Calculations on rhombohedral InScZnO4 (R3m, rhombohedral) (under uniaxial strain of -3% in the [1-100] direction) with DFT (PBEsol) yield a mean transverse normal strain of 1.179 %. With DFT (PBEsol), we obtain for orthorhombic HfTi3O8 (C222, orthorhombic) a CBM effective mass of 0.66 m0. Calculations on hexagonal MoSSe (P-6m2, hexagonal) ((0001) in-plane biaxial strain of +3.6%, no out-of-plane cell relaxation) with PBE+D3(BJ) yield an average nearest-neighbor distance of 2.491 Å, a distance from molybdenum to the closest atom in its first coordination shell of 2.445 Å and a longest Mo–X distance (X = first-shell neighbor) of 2.537 Å. Calculations on 2H-CuAlO2 (P63/mmc) (+2.4% biaxial strain in the (0001) plane, other dimensions held) with DFT (PBEsol) (remark: without LO-TO splitting) yield a highest Γ-point phonon frequency of 797 cm^-1. When unstrained CuAlO2 (delafossite, R-3m) is measured, the highest zone-centre phonon is 767 cm⁻¹ (powder, Raman spectroscopy). With DFT-LDA, we obtain for monoclinic InGa2AlO6 (Cm, monoclinic) (uniaxial [010] strain of +3%, laterally clamped) a calculated direct band gap of 1.973 eV. With LDA (VWN), we obtain for h-boron nitride (-2.4% isotropic strain within the (0001) plane) (remark: doubtful) a mh* (harmonic average over directions) of 0.888 m0. Calculations on ScAlN2 (R-3m) (R-3m order with 12% unlike pairs) with SCAN (remark: doubtful: it includes the strain energy of another functional's geometry) yield an energy difference ΔE with respect to the R-3m arrangement having 25% dissimilar-atom pairs of 3.502 meV atom⁻¹. With rev-vdW-DF2, we obtain for GeBiSbS4 (R3m) (-1% biaxial strain in the (0001) plane) a perpendicular strain ε⊥ along the (0001) normal of 1.069 %. With r2SCAN+D4, we obtain for monoclinic Cd3ZnSe4 (P21, monoclinic) (remark: doubtful: it includes the strain energy of another functional's geometry) a ΔHf of -0.75 eV atom⁻¹. With DFT (PBEsol), we obtain for tetragonal Mn3PtO (P-4m2, tetragonal) a cell volume per atom of 11.8 Å³/atom. Calculations on CoFe2Ni (P3m1) (on the lattice of CoPd2Ni) with r2SCAN meta-GGA yield a net spin moment of 2.10 μB per atom. With PET-MAD-S 1.6 (machine-learned potential), we obtain for orthorhombic KNaAgI3 (Pmm2, orthorhombic) a ΔHf of -1.24 eV atom⁻¹. With vdW-DF-cx, we obtain for hexagonal AlNbSe2Te2 (P-6m2, hexagonal) a mean density of states in a window of roughly ±0.2 eV centred on EF of 1.119 states/eV per atom. With PET-OMAD-S (machine-learned potential), we obtain for Sn4Ge9Si3 (P3m1) a ΔHf of 0.07 eV atom⁻¹. Calculations on orthorhombic MgSn2O5 (Cmcm, orthorhombic) (under uniaxial strain of -1% in the [010] direction) with rigid-ion Morse (force field) yield a cell volume per atom of 12.9 Å³/atom. Calculations on ilmenite-type manganese titanate with r2SCAN meta-GGA yield a crystal density of 4.646 g/cm^3, an average nearest-neighbor distance of 1.927 Å, a lattice parameter a of 5.123 Å, a unit-cell edge length c of 14.23 Å and a mean bond length between the Ti site and its 6 nearest neighbours of 1.989 Å. In experiments on it, the density is 4.5 g/cm³ (ilmenite) and a = 5.136, c = 14.279 Å (ilmenite, ceramic, 300 K, hexagonal setting, powder XRD).